DFT results

tetragonal BaNi₂As₂ (I4/mmm), +3% uniaxial deformation along [001] by PBEsol → average DOS within approximately ±0.2 eV of the Fermi level 0.799 states/eV per atom, E_strained − E_unstrained 1.824 meV per atom, uniaxial stress (tension positive) 0.942 GPa
SrAl2Si2 (P-3m1) by r2SCAN → average DOS within approximately ±0.2 eV of the Fermi level 0.087 states/eV per atom, temperature of fusion (T_fus) 1284 K [observed: melting point = 1293 K (thermal analysis)]
GePbCSn (Pmm2) by PBE → average DOS within approximately ±0.2 eV of the Fermi level 0.338 states/eV per atom, ⟨v_F⟩ 6.297 10⁵ m/s
Ti₅Se₄ (I4/m), -0.75% (001) biaxial strain by r2SCAN → average DOS within approximately ±0.2 eV of the Fermi level 0.682 states/eV per atom, E_strained − E_unstrained 1.163 meV per atom, ⟨σ_∥⟩ (tension positive) -1.479 GPa
CrFePt2Ni4 (Pmmm) by LDA → average DOS within approximately ±0.2 eV of the Fermi level 1.182 states/eV per atom, near-E_F spin polarization 1.77 %, maximum atom-resolved spin moment 2.841 μ_B
InVP₂Br₂ (P6̄m2) by revTPSS → average DOS within approximately ±0.2 eV of the Fermi level 0.576 states/eV per atom
PbGe (P3m1) by r2SCAN+rVV10 → average DOS within approximately ±0.2 eV of the Fermi level 0.342 states/eV per atom
K₂RuCl₃Br₃ (R3m), +1% (0001) biaxial strain by PBE → average DOS within approximately ±0.2 eV of the Fermi level 0.655 states/eV per atom, near-E_F spin polarization -99.99 %, maximum atom-resolved spin moment 1.425 μ_B, E_strained − E_unstrained 0.277 meV per atom, ⟨σ_∥⟩ (tension positive) 0.206 GPa
Fe₃RhN (Pm3̄m) by RPBE → average DOS within approximately ±0.2 eV of the Fermi level 0.769 states/eV per atom, near-E_F spin polarization -63.08 %, Voigt–Reuss–Hill shear modulus 45.43 GPa, aggregate Young's modulus Y (VRH) 124.9 GPa, C11 263.1 GPa, C12 117.2 GPa
NbSi₂ (niobium disilicide) (Cmcm), same cell size and shape as ZrSi₂ by r2SCAN → average DOS within approximately ±0.2 eV of the Fermi level 0.421 states/eV per atom
ZrWMo₂N₄ (P2/m), P = 4.5 GPa by rSCAN → average DOS within approximately ±0.2 eV of the Fermi level 0.440 states/eV per atom
TiSSe, free-standing 2D crystal by PBEsol → average DOS within approximately ±0.2 eV of the Fermi level 0.268 states/eV per atom